First-principles data

HfSnS2Se2, isolated sheet by LDA -> formation energy per atom -0.88 eV atom⁻¹
6H-zinc(II) sulfide, P63mc starting geometry (form 2) by PBE -> formation energy per atom -0.80 eV atom⁻¹; vs observed: ZnS (F-43m): formation enthalpy = -1.068 eV/atom
Mn6IrPd in P-6m2, hexagonal by r2SCAN (remark: doubtful: a missing or small moment may come from starting with too little spin, or none) -> formation energy per atom 0.28 eV atom⁻¹
Pb3Si5C4Ge4 in Pm, monoclinic by PBE (remark: doubtful: it includes the strain energy of another functional's geometry) -> formation energy per atom 0.48 eV atom⁻¹
ordered Ba0.5Sr0.5ZrO3 in Cmmm, orthorhombic by LAK (remark: doubtful: it includes the strain energy of another functional's geometry) -> formation energy per atom -3.64 eV atom⁻¹
TiMoCo4 in F-43m by LDA (remark: doubtful: it includes the strain energy of another functional's geometry) -> formation energy per atom -0.20 eV atom⁻¹
CrAl2B2 in Imm2, orthorhombic by PBE (remark: doubtful: it includes the strain energy of another functional's geometry) -> formation energy per atom 0.10 eV atom⁻¹
Ba2YInSe5 in Cmc2_1, orthorhombic by MACE-MPA-0 (machine-learned potential) -> formation energy per atom -1.64 eV atom⁻¹
SnSe2O6 in Pa-3, cubic by PBEsol -> formation energy per atom -1.09 eV atom⁻¹
ordered WGe0.6Si1.4 in Fmm2, orthorhombic by PBEsol (remark: doubtful: it includes the strain energy of another functional's geometry) -> formation energy per atom -0.28 eV atom⁻¹
CdZnGeO4 in Imma, orthorhombic by LDA -> formation energy per atom -1.66 eV atom⁻¹
Ge7C in P-43m, cubic by PBE (remark: doubtful: it includes the strain energy of another functional's geometry) -> formation energy per atom 0.32 eV atom⁻¹
Ba2RuTaO6 in Fm-3m, cubic by LDA (remark: doubtful: it includes the strain energy of another functional's geometry) -> formation energy per atom -2.92 eV atom⁻¹
HfZr2MoO8 in P-4m2, tetragonal by vdW-DF-C09 (remark: doubtful: it includes the strain energy of another functional's geometry) -> formation energy per atom -3.27 eV atom⁻¹
ordered Ba0.5Ca0.5TiO3 in P4/mmm, tetragonal by PBE -> formation energy per atom -3.05 eV atom⁻¹
ordered CdSe0.5Te0.5 in P3m1, trigonal by SCAN (remark: doubtful: it includes the strain energy of another functional's geometry) -> formation energy per atom -0.56 eV atom⁻¹